DFT results

Compound; Symmetry; System; Method; Remark; Result; observed
CsIr2As2; I4/mmm; -; r²SCAN; -; V/N 24.1 Å³ per atom; -
CrLi2O3; Fddd, no. 70; -; harmonic phonons (r²SCAN+U, with PBEsol+U's Born charges); -; "softest zone-centre optic mode frequency (r²SCAN+U, negative when imaginary) 94 cm⁻¹; r2SCAN+U wavenumber of the highest optical mode at Γ excluding the non-analytical term 728 cm⁻¹; min ωph(q) over cell-doubling q (r2SCAN+U, < 0 if imaginary) 70 cm⁻¹; wavenumber of the largest imaginary mode at the r²SCAN+U level (written as negative, 0 if absent) 0 cm⁻¹; highest r2SCAN+U phonon frequency 747 cm⁻¹; ⟨ωph⟩ (r2SCAN+U) 404 cm⁻¹"; -
AuI2Li; C2/c, no. 15; -; r²SCAN+rVV10; -; magnetic moment per atom 0.00 Bohr magnetons per atom; -
O5TeW; Cc, no. 9; -; r²SCAN+rVV10; -; formation energy from the elements -1.76 eV/atom; -
B2BaS2Se2; F222, no. 22; temperature: 300; Boltzmann equation in PET-MAD, on a structure that the potential relaxed and DFT didn't; -; "average phonon thermal conductivity at 300 K from Boltzmann transport with an ML potential 3.68 W/m-K; highest principal lattice thermal conductivity at 300 K from the Peierls–Boltzmann equation with a machine-learned force field 7.71 W/m-K; lowest directional lattice thermal conductivity at 300 K from the Boltzmann transport equation with a machine-learning interatomic potential 1.59 W/m-K; ratio of largest to smallest principal lattice thermal conductivity at 300 K from the phonon Boltzmann equation with a machine-learnt potential 4.83; direction-averaged LTC in the isotopically pure limit at 300 K (MLP-based phonon BTE) 3.86 W/m-K; mean relative phonon linewidth at 300 K (BTE, machine-learning potential) 1.8 %"; -
BaGaLaO4; I4mm, no. 107; -; r²SCAN; -; "hydrostatic piezoelectric coefficient dh 0.4 pC/N; minimum principal piezoelectric strain coefficient for a field along the polar axis -0.4 pC/N; max. piezoelectric shear coefficient d_shear 26.2 pC/N; maximum thickness-shear electromechanical coupling coefficient k² 11.4 %"; -
Cs2S2O7 (cesium pyrosulfate); C2, no. 5; -; r²SCAN; -; V/N 22.8 Å³ per atom; -
NaCl3 (sodium trichloride); Pnma, no. 62; -; r²SCAN+rVV10; -; signed distance to the hull of all other phases (positive above) 41 meV per atom; -
GeI4Sn; P21, no. 4; temperature: 300, doping: 20; r²SCAN; -; "n-type conductivity mass at 300 K and a doping level of 10²⁰ cm⁻³ 0.34 m_e; complexity factor Nv*K* at an electron doping level of 10²⁰ cm⁻³ and T = 300 K 18.0; (S²σ)_max for electron doping (CRTA, τ = 10 fs, T = 300 K) 40.1 μW/(cm K²); maximum n-type power factor along the best axis at 300 K (τ = 10 fs) 118.5 μW/(cm K²); n-type PF_best/PF_worst at 300 K and the optimal doping for the best axis 203.3; inertial (conductivity) effective mass at 300 K with 10²⁰ holes/cm³ 0.45 m_e"; -
NbOCl3 (niobium oxytrichloride); Pna21, no. 33; -; HSE06; -; calculated smallest direct gap 3.70 eV; -
CaSnSe2; R-3m; -; a calculation of effective masses (r²SCAN on HSE06's structure, without spin-orbit coupling); -; "mean hole effective mass mh* 0.32 m_e; electron DOS mass 0.28 m_e; effective electron mass mn* in the direction of lowest mass 0.21 m_e; largest principal value of the conduction-band effective mass tensor 0.68 m_e; CB to CB+1 separation ΔE at the CBM k-point 1.01 eV; m*_DOS,h 0.30 m_e"; -
LiAlTe2 (lithium aluminum telluride); I-42d, no. 122; carriers: holes; a model fitted to full electron-phonon transport (PBEsol, on bands fitted to HSE06's, with spin-orbit coupling); -; peak directionally averaged thermoelectric power factor for holes, predicted by a model fit to full matrix elements 5.5 μW/(cm K²); -
ClIIn2O2; Pmm2, no. 25; -; r²SCAN+rVV10, averaged at 300 K; -; mean hole effective mass mh* 0.56 m_e; -
L12 InZr3; -; -; r²SCAN; -; "degree of current spin polarization (negative when minority-spin dominated) 0.0 %; ħω_p (minimum over directions) 3.81 eV; maximum directional plasma frequency ωp,max 3.81 eV; ρλ figure of merit 14.8 10⁻¹⁶ Ω m²; (ρλ)_min (best transport axis) 14.8 10⁻¹⁶ Ω m²; ρλ along the worst axis 14.8 10⁻¹⁶ Ω m²"; -
Be2F5Li; C2, no. 5; -; r²SCAN+rVV10; -; "ρ_calc 2.23 g/cc; energy of cohesion 5.10 eV/atom"; -
4H-SnS2; P63mc; -; r²SCAN+rVV10; -; "mh* along the heaviest direction 3.66 m_e; separation ΔE between the top valence band and the next lower band at the hole band edge 0.48 eV; minimum energy separation to the next conduction band for states near the CBM 0.31 eV; minimum VB1–VB2 splitting over states near the VBM 0.02 eV; p-type Fermi surface complexity factor Nv*K* 9.8"; -
CLi2Ni; P6/mmm, no. 191; -; r²SCAN+rVV10, from the Fermi surface; -; mean plasma energy ħω_p 5.44 eV; -
P2ScZr; R-3m, no. 166; -; r²SCAN; -; "lowest principal value of ρe-ph at 300 K from the r2SCAN functional 18.84 μΩ-cm; resistivity ratio of the least conductive to the most conductive direction at the r2SCAN level 1.06; phonon-limited resistivity at 77 K from the Ziman formula (r2SCAN) 2.25 μΩ-cm; r2SCAN phonon-limited TCR at 300 K 0.39 % per K; electron mean free time in the Drude model at 300 K 9.0 fs; unscreened plasma frequency ωp from the r²SCAN functional 5.32 eV"; -
BrF2In; C2/m, no. 12; -; optB86b-vdW; -; V/N 21.0 Å³ per atom; -
CeIrSb; P3m1; -; r²SCAN; -; magnetic moment per atom 0.00 Bohr magnetons per atom; -
NbO3Ra; Pm-3m, no. 221; -; r²SCAN; -; magnetic moment per atom 0.00 Bohr magnetons per atom; -
YSn3Te4; Pm-3m; -; r²SCAN; -; "ρ_calc 6.21 g/cc; signed distance to the hull of all other phases (positive above) 155 meV per atom; energy of cohesion 3.41 eV/atom; density of states at the Fermi level 0.76 per eV per atom"; -
LaPdTl; P-62m, no. 189; -; r²SCAN; -; V/N 24.6 Å³ per atom; volume = 24.02 Å³/atom (diffraction)
Bi2MoO6; Aea2, no. 41; -; r²SCAN; without LO-TO splitting; highest phonon wavenumber at q = 0 (without LO–TO splitting) 953 cm⁻¹; Bi2MoO6 (gamma, Pca21): highest zone-centre phonon = 853 cm⁻¹ (powder, Raman)